Ga2 S3 (space group Imm2, no. 44) by r2SCAN+rVV10 → crystallographic density Dx 2.60 g/cm3, formation energy with respect to competing phases 34 meV/atom, atomisation energy per atom 3.84 eV per atom; vs measured: Ga2 S3 (Cc): cohesive energy = 3.92 eV per atom (heats of formation); Ga2 S3 (monoclinic, Cc): density = 3.7 g/cm³ (298 K)
Cd2InSbO6 (space group R3) by r²SCAN → volume 13.0 Å³ per atom
Nb2PtSe6 (space group P-3m1) by r²SCAN → volume 23.8 Å³ per atom
Hf7 N10 Rb1 Zr2 (space group R-3m, no. 166) by r²SCAN → crystallographic density Dx 10.99 g/cm3, atomisation energy per atom 7.03 eV per atom, DOS(EF) 0.133 per eV per atom
C30 Cs1 Mo6 O6 Ti27 (space group P-31m, no. 162) by r²SCAN → total magnetic moment per atom 0.00 μ_B/atom
rhombohedral NdAlO3, Li interstitial (Li(i)) by the study of a defect (r2SCAN, against HSE06's band edges, with one trapped carrier's self-interaction removed) → defect formation energy (DFE) with EF at the center of the band gap, under defect-favoring growth conditions 2.06 eV, formation energy of interstitial Li at mid-gap, referenced to elemental Li 1.81 eV
B4 C4 Ca1 Th1(001) (space group P4/mnc, no. 128) by r²SCAN (remark: on (001), next to Th) → kinetic barrier to dissociation of surface-bound CH4 with the r2SCAN meta-GGA 0.18 eV, DFT-r2SCAN transition-state energy for bond cleavage in CH4 -0.08 eV
LiMg2ZnInO5 (space group Cm) by a hybrid's calculation of manganese's light (HSE06 ΔSCF on r2SCAN+U's structure, scaled to measurement) → luminescence energy of divalent manganese 1.71 eV